La₅Ag₄Sn [P4/mmm, No. 123] / PBEsol / mean density of states in a window of roughly ±0.2 eV centred on E_F 1.085 states/eV per atom
TiV₅Ge₂ [P-4m2, No. 115], at 12 GPa / LAK / mean density of states in a window of roughly ±0.2 eV centred on E_F 1.225 states/eV per atom
TaCo2Al [Fm-3m], +2% biaxial strain in the (110) plane / vdW-DF-cx / mean density of states in a window of roughly ±0.2 eV centred on E_F 0.646 states/eV per atom / average Fermi velocity 2.451 10⁵ m/s / spin polarisation near the Fermi level 0.10 % / largest local magnetic moment (spin contribution) 0.841 Bohr magnetons [experiment: unstrained TaCo2Al (Fm-3m): ordered moment = 0.75 μB (for Co)]
Ti₅TaSb₂ [P-4m2, No. 115], +2% uniaxial strain along [001] / AM05 (remark: doubtful: the average over energy may be far from the value at the Fermi level itself, and can even change the other way) / mean density of states in a window of roughly ±0.2 eV centred on E_F 1.565 states/eV per atom
BaCu₂InSe₃S [Cm, No. 8], -4.5% uniaxial strain along [010], other dimensions held / vdW-DF-C09 / mean density of states in a window of roughly ±0.2 eV centred on E_F 0.391 states/eV per atom
CaNi3Si2 [P6/mmm], +1% biaxial strain in the (10-10) plane / OFR2 / mean density of states in a window of roughly ±0.2 eV centred on E_F 0.626 states/eV per atom
Cd4HgSeTe4 [I4mm] / r2SCAN / mean density of states in a window of roughly ±0.2 eV centred on E_F 0.364 states/eV per atom
InAl3N2As2 [Cmm2] / PBEsol / mean density of states in a window of roughly ±0.2 eV centred on E_F 0.226 states/eV per atom
ZrS [P4/nmm, No. 129], +2% uniaxial strain along [100] / HSE06 / mean density of states in a window of roughly ±0.2 eV centred on E_F 0.463 states/eV per atom / average Fermi velocity 6.177 10⁵ m/s
CaPt₂Al [P4/mmm, No. 123] / r2SCAN / mean density of states in a window of roughly ±0.2 eV centred on E_F 0.377 states/eV per atom / G_VRH 49.29 GPa / modulus of elasticity (Hill average) 130.8 GPa / C11 155.6 GPa / C12 96.97 GPa / C13 106.6 GPa
W₂GaC [R3m, No. 160] / r2SCAN+SOC / mean density of states in a window of roughly ±0.2 eV centred on E_F 0.556 states/eV per atom / average Fermi velocity 3.756 10⁵ m/s
Co₃Sb [Pm-3m, No. 221] / PBEsol / mean density of states in a window of roughly ±0.2 eV centred on E_F 1.304 states/eV per atom / average Fermi velocity 1.441 10⁵ m/s / G_VRH 122.1 GPa / modulus of elasticity (Hill average) 310.1 GPa / C11 350.1 GPa / C12 162.6 GPa
V₄RhPt [F-43m, No. 216], +1.2% biaxial strain in the (001) plane / PBEsol / mean density of states in a window of roughly ±0.2 eV centred on E_F 0.942 states/eV per atom / strain-induced change in total energy 3.365 meV per atom / mean in-plane stress σ_∥ (positive = tensile) 3.471 GPa
Nb₅Cr [Cmmm, No. 65], +2% biaxial strain in the (001) plane, other dimensions held / PBEsol / mean density of states in a window of roughly ±0.2 eV centred on E_F 1.329 states/eV per atom / strain-induced change in total energy 15.52 meV per atom / mean in-plane stress σ_∥ (positive = tensile) 7.688 GPa
KBiSe₂ [P4/mbm, No. 127] / r2SCAN / mean density of states in a window of roughly ±0.2 eV centred on E_F 0.507 states/eV per atom / C11 42.61 GPa / C12 2.24 GPa / C13 1.26 GPa / C33 81.66 GPa / C44 -7.35 GPa
La2NP [P4/nmm], at 2 GPa / TM / mean density of states in a window of roughly ±0.2 eV centred on E_F 0.158 states/eV per atom
BaYPb [I4/mmm, No. 139] / WC / mean density of states in a window of roughly ±0.2 eV centred on E_F 0.463 states/eV per atom
Au₄Cu₃Li [I4/mmm, No. 139] / HSE06 / mean density of states in a window of roughly ±0.2 eV centred on E_F 0.196 states/eV per atom
Lu3O [P63/mcm], +0.8% biaxial strain in the (10-10) plane / r2SCAN / mean density of states in a window of roughly ±0.2 eV centred on E_F 0.832 states/eV per atom / strain-induced change in total energy 1.224 meV per atom / mean in-plane stress σ_∥ (positive = tensile) 1.154 GPa
GaSnBi [I4mm], -1% biaxial strain in the (100) plane / r2SCAN / mean density of states in a window of roughly ±0.2 eV centred on E_F 0.489 states/eV per atom / average Fermi velocity 11.24 10⁵ m/s / strain-induced change in total energy 1.083 meV per atom / mean in-plane stress σ_∥ (positive = tensile) -0.374 GPa
RuAl3 [P63/mmc], +2% biaxial strain in the (11-20) plane, other dimensions held / r2SCAN+rVV10 / mean density of states in a window of roughly ±0.2 eV centred on E_F 0.246 states/eV per atom
MgIr₄Ga₃ [R-3m, No. 166], at 8 GPa / optPBE-vdW / mean density of states in a window of roughly ±0.2 eV centred on E_F 0.145 states/eV per atom
HgAg4As2 [R-3m] / MS-PBEl / mean density of states in a window of roughly ±0.2 eV centred on E_F 0.350 states/eV per atom
TaTi₂Se₄Te₂ [P3m1, No. 156], on the lattice of TaMo2Se4Te2 / r2SCAN+D3(BJ) / mean density of states in a window of roughly ±0.2 eV centred on E_F 0.706 states/eV per atom
FeCN2 [P63/mmc] / r2SCAN (remark: not the ground state) / mean density of states in a window of roughly ±0.2 eV centred on E_F 0.373 states/eV per atom / spin polarisation near the Fermi level -100 % / largest local magnetic moment (spin contribution) 3.619 Bohr magnetons
Au₃Mg [I4/mmm, No. 139], +1% uniaxial strain along [001] / PBEsol / mean density of states in a window of roughly ±0.2 eV centred on E_F 0.301 states/eV per atom / average Fermi velocity 11.15 10⁵ m/s / strain-induced change in total energy 0.299 meV per atom / applied uniaxial stress (σ > 0 for tension) 0.619 GPa
Ta₂W₂Co [I4/mmm, No. 139], on the lattice of Ta2W2Ru / LDA / mean density of states in a window of roughly ±0.2 eV centred on E_F 1.098 states/eV per atom / largest local magnetic moment (spin contribution) 0.001 Bohr magnetons
Ni₂In₃ [P-3m1, No. 164], -1.5% uniaxial strain along [11-20] / WC / mean density of states in a window of roughly ±0.2 eV centred on E_F 0.336 states/eV per atom
PdAg₂Zn₂ [R-3m, No. 166] / r2SCAN+SOC / mean density of states in a window of roughly ±0.2 eV centred on E_F 0.228 states/eV per atom
La₂FeIr₄Ga₃ [P-4m2, No. 115] / PBEsol (remark: not the ground state) / mean density of states in a window of roughly ±0.2 eV centred on E_F 0.711 states/eV per atom / spin polarisation near the Fermi level -31.80 % / G_VRH 37.74 GPa / modulus of elasticity (Hill average) 104.3 GPa / C11 193.5 GPa / C12 108.2 GPa
NbCo₄Ti₅ [P4/mmm, No. 123], at 3 GPa / r2SCAN / mean density of states in a window of roughly ±0.2 eV centred on E_F 0.676 states/eV per atom / spin polarisation near the Fermi level 34.02 % / largest local magnetic moment (spin contribution) 1.339 Bohr magnetons
Zn3CdBi [P21/m] / r2SCAN / mean density of states in a window of roughly ±0.2 eV centred on E_F 0.324 states/eV per atom